{"compound": "Ag2ZnSnSTe3", "space_group": "Cm, monoclinic", "system": "+2% (001) biaxial strain, out-of-plane dimension fixed", "method": "PBE0", "calculated bandgap [eV]": 1.0}
{"compound": "Mg2HfGeO6", "space_group": "R3, rhombohedral", "method": "DFT-PBEsol", "calculated bandgap [eV]": 4.0}
{"compound": "Ba4CuAgIn2O8", "space_group": "I4/mmm", "method": "BLYP", "calculated bandgap [eV]": 0.0}
{"compound": "Nb4In3", "space_group": "I4/mmm, tetragonal", "method": "DFT-r2SCAN", "calculated bandgap [eV]": 0.0}
{"compound": "1T-zirconium(IV) telluride", "space_group": "P-3m1, trigonal", "system": "-1% uniaxial deformation along [11-20]", "method": "r2SCAN+D3(BJ)", "calculated bandgap [eV]": 0.0}
{"compound": "rutile niobium(IV) oxide", "method": "HISS+SOC", "calculated bandgap [eV]": 0.0, "experiment": "NbO2 (I41/a): band gap 0.88 eV"}
{"compound": "Ba3MoS6", "space_group": "C2/m", "method": "DFT-PBEsol", "calculated bandgap [eV]": 0.0}
{"compound": "ErMg2La", "space_group": "Fm-3m, cubic", "method": "DFT-HSE06", "calculated bandgap [eV]": 0.0}
{"compound": "TiSi2O6", "space_group": "C2, monoclinic", "system": "+1.2% uniaxial deformation along [010]", "method": "DFT-HSE06", "calculated bandgap [eV]": 6.0}
{"compound": "indium(II) sulfide", "space_group": "Pnnm, orthorhombic", "system": "+1% uniaxial deformation along [001]", "method": "r2SCAN50", "calculated bandgap [eV]": 4.8, "experiment": "unstrained InS (Pnnm): band gap 1.9 eV (single crystal, 300 K, optical measurements)"}
{"compound": "KV2S2O", "space_group": "P4/mmm", "system": "+0.8% biaxial strain in the (001) plane", "method": "DFT-r2SCAN", "calculated bandgap [eV]": 0.0}
{"compound": "In2ZrSe3", "space_group": "P21/m, monoclinic", "system": "(010) biaxial strain, ε = -1.2%", "method": "r2SCAN+rVV10", "calculated bandgap [eV]": 0.0}
{"compound": "B7N3P3As", "space_group": "Imm2", "method": "DFT-PBEsol", "calculated bandgap [eV]": 0.1}
{"compound": "PbZn2SnSe4", "space_group": "Pmmm", "system": "on the lattice of PbZn2SnS4", "method": "DFT-HSE06", "calculated bandgap [eV]": 0.0}
{"compound": "Li2CdGeSe3Te", "space_group": "Cm", "method": "DFT-HSE06", "calculated bandgap [eV]": 2.0}
{"compound": "Au5Ga3", "space_group": "P4/mmm", "method": "r2SCAN-L", "calculated bandgap [eV]": 0.0}
{"compound": "Hf3Zr2TiPd6", "space_group": "Cmm2, orthorhombic", "method": "DFT-HSE06", "calculated bandgap [eV]": 0.0}
{"compound": "NbVRu3Si2", "space_group": "R3m, rhombohedral", "system": "(0001) biaxial strain, ε = +3%", "method": "DFT-HSE06", "calculated bandgap [eV]": 0.7}
{"compound": "Cd3ZnS2Te2", "space_group": "P3m1", "method": "DFT-r2SCAN", "calculated bandgap [eV]": 0.6}
{"compound": "Ta2Sn3SSe9", "space_group": "P3m1", "method": "DFT-PBEsol", "calculated bandgap [eV]": 0.0}
{"compound": "Ta2Ni", "space_group": "I4/mmm, tetragonal", "method": "DFT-HSE06", "calculated bandgap [eV]": 0.0, "experiment": "Ta2Ni (C16, I4/mcm): band gap 0 eV (a metal, no gap)"}
{"compound": "Pd5AuAgIn5", "space_group": "Cm, monoclinic", "system": "(100) biaxial strain, ε = -1%", "method": "DFT-PBEsol", "calculated bandgap [eV]": 0.0}
{"compound": "Mg2CdSn3O6", "space_group": "Cm, monoclinic", "system": "[100], [010] shear strain component = +6.75%", "method": "r2SCANh", "calculated bandgap [eV]": 2.5}
{"compound": "TiPdSi", "space_group": "P-62m", "method": "HSEsol", "calculated bandgap [eV]": 0.0}